Calculated properties

formula	symmetry	system	method	V/N [Å³ per atom]	experiment
Sr2OPo	P4/nmm	-	PET-MAD-S 1.6 (machine-learned potential)	27.8	-
Pb3GeO8	P2	-1.5% biaxial strain in the (001) plane	PET-OMat-S (machine-learned potential)	12.9	-
Ge5Se2I6	C2/m	-	rev-vdW-DF2	31.2	-
SnHf2SSe5	Cm	-	rev-vdW-DF2	25.2	-
AuInGeSe2S2	C2	-1.6% uniaxial strain along [100]	DFT-PBEsol	23.5	-
In4AlSb5	R-3m	-	DFT-r2SCAN	27.3	-
La2ScNi9	R-3m	-	DFT-PBEsol	14.0	-
ZrVO4	P2/c	spins alternating (001) planes	DFT-PBEsol	10.3	-
TiRuSi	Pnma	+1% uniaxial strain along [010]	DFT-PBEsol	14.2	unstrained TiRuSi (Ima2): volume = 14.16 Å³/atom (diffraction)
ScRhGe	P-62m	-1.6% uniaxial strain along [11-20]	HISS	16.1	-
Fe4Ir2GaSi	P-4m2	-	HSEsol	12.7	-
MgTa2S4	Imm2	at 8 GPa	DFT-HSE06	16.9	-
Ba2SrZr2PbO9	P-3m1	-	DFT-HSE06	14.8	-
PbGeSi4N8	I-4	-	PET-OMat-S (machine-learned potential)	11.2	-
SnGe11Si2	R3m	-	PET-OMat-S (machine-learned potential)	24.2	-
Zn2BiI	P4/mmm	-	DFT-PBEsol	24.9	-
A15 V3Sn	Pm-3n	-1.5% biaxial strain in the (111) plane	DFT-r2SCAN	14.9	unstrained V3Sn (Pm-3n): volume = 14.99 Å³/atom (diffraction)
Ga4AlN3As2	Cm	-	DFT-r2SCAN	15.0	-
LaZr7Si8	Cm	-	DFT-PBEsol	18.2	-
MgAu2Ga	Fm-3m	+2.4% biaxial strain in the (001) plane	DFT-r2SCAN	17.0	unstrained MgAu2Ga (P63/mmc): volume = 17.91 Å³/atom (297 K, diffraction)
Ti2Co4AgIr	P4/mmm	-	MACE-MPA-0 (machine-learned potential)	12.9	-
carbon disulfide (CS2)	Cmce	at 1 GPa	DFT (LDA)	20.3	-
Si2HCl5	P2_1/c	+2.4% uniaxial strain along [001]	HSE06+D3	28.9	-
Ti6MoFe	I4/mmm	-	DFT-r2SCAN	15.8	-